Simulation summary

MnSc₂Zn (Cmmm, No. 65), spin spiral, turn angle 120°
functional: GGA-PBEsol
calculated energy band gap: 0.00 eV

MnGa4 (Im-3m), +1.5% shear strain between [110] and [001]
functional: HSE
remark: not the ground state
DOS near E_F (about ±0.2 eV): 0.292 states/eV per atom
spin polarization P close to the Fermi level: 40.58 %
maximum spin magnetic moment on a single atom: 1.826 μ_B
E_strained − E_unstrained: 0.568 meV per atom
shear stress: 0.786 GPa
experiment: MnGa4 (Im-3m): ordered moment 0.8 μB (for Mn, at 1.5 K, by neutron powder diffraction, on a polycrystal)

AsInPSb (R3m, No. 160)
functional: r²SCAN
remark: doubtful: it includes the strain energy of another functional's geometry
ΔH_f: 0.05 eV atom⁻¹

AlGa₂In₃P₃Sb₃ (P31c, No. 159)
functional: N12
ΔH_f: -0.14 eV atom⁻¹

AlAu₂Pd₂ (I4/mmm, No. 139)
functional: WC
remark: doubtful: it includes the strain energy of another functional's geometry
ΔH_f: -0.51 eV atom⁻¹

Co₂Fe₅Mn (I4/mmm, No. 139)
functional: PET-OMat-S (machine-learned potential)
remark: without LO-TO splitting
highest phonon wavenumber at q = 0 (without LO–TO splitting): 313 cm^-1

MoSi₄Ti₃ (Pm, No. 6), (001) biaxial strain, ε = -4.5%
functional: r²SCAN
DOS near E_F (about ±0.2 eV): 0.544 states/eV per atom
E_strained − E_unstrained: 60.47 meV per atom
half-trace of the in-plane stress tensor (compression negative): -14.37 GPa

BeHg₂Se₂Te (P3m1, No. 156)
functional: MACE-MPA-0 (machine-learned potential)
ΔH_f: -0.27 eV atom⁻¹

CoCu₂GaSe₄ (I-42m, No. 121)
functional: PBEsol+DMFT
calculated energy band gap: 0.00 eV

CdLa5S8 (I-4)
functional: GGA-PBEsol
remark: without LO-TO splitting
highest phonon wavenumber at q = 0 (without LO–TO splitting): 275 cm^-1

LiZrNiIn (P4/nmm)
functional: HSE
calculated energy band gap: 0.00 eV

ClF₆Na (R-3, No. 148)
functional: r²SCAN
ΔH_f: -1.19 eV atom⁻¹